DFT results

ScPdGa (space group P-6m2) by r2SCAN meta-GGA → volume 17.4 Å3/atom
ordered Hf<sub>0.5</sub>Zr<sub>0.5</sub>C (space group P4/mmm) by vdW-DF-C09 → volume 12.6 Å3/atom
Sc<sub>4</sub>As<sub>2</sub>SbSe (space group P2/m) by PET-OMat-S (machine-learned potential) → volume 21.9 Å3/atom
AgAuNiSn (space group P3m1), at 5 GPa by HSEsol → volume 16.3 Å3/atom
WNi<sub>5</sub>Al<sub>4</sub> (space group P4/mmm), (001)-plane biaxial strain: -3% by r2SCAN meta-GGA → volume 11.8 Å3/atom
Y<sub>2</sub>C (space group R-3m) by MS0 → volume 23.2 Å3/atom [lab value: volume = 22.71 Å³/atom (diffraction)]
fcc Ar (space group Fm-3m) by rVV10 → volume 33.7 Å3/atom
Ti<sub>2</sub>Nb<sub>2</sub>C<sub>3</sub> (space group R-3m) by OFR2 → volume 11.8 Å3/atom
BaY<sub>2</sub>FeO<sub>6</sub> (space group R-3) by MACE-MPA-0 (machine-learned potential) → volume 15.7 Å3/atom
WCoNi2Ge2 (space group P4mm) by r2SCAN meta-GGA → volume 13.1 Å3/atom
Tl<sub>3</sub>WO<sub>3</sub>F<sub>3</sub> (space group R3), at 2 GPa by SevenNet-0 (machine-learned potential) → volume 18.4 Å3/atom
SmAsO<sub>4</sub> (space group I4<sub>1</sub>/a), (001)-plane biaxial strain: -0.8% by PET-OMat-S (machine-learned potential) → volume 12.6 Å3/atom
C18H16N4O2 (space group P-1), at 2 GPa by r²SCAN+D3(BJ) → volume 8.0 Å3/atom [lab value: C18H16N4O2 (P-1) at ambient pressure: volume = 9.82 Å³/atom (293 K, diffraction)]
SrPd<sub>5</sub>Ga<sub>2</sub> (space group Immm), (100)-plane biaxial strain: +1.2% by HSE06 hybrid DFT → volume 18.2 Å3/atom
Rb<sub>2</sub>LiCrH<sub>6</sub> (space group P-3m1) by MACE-MPA-0 (machine-learned potential) → volume 15.2 Å3/atom
CoCuAs (space group P4/nmm) by DFT (PBEsol) → volume 12.8 Å3/atom